Calculated properties

With SOGGA, we obtain for the (11-20) surface of Al5As2Sb3 [R3m] (6.3 Å film) (remark: doubtful: it includes the strain energy of another functional's geometry) a γ_surf of 0.69 J/m². Calculations on the Pb₂SeTe(101) surface [I4₁/amd] (slab thickness = 11.2 Å) with WC yield a calculated E_gap of 0.75 eV. When bulk PbSe0.5Te0.5 (alloy, Fm-3m) is measured, the band gap is 0.3 eV (300 K, optical gap).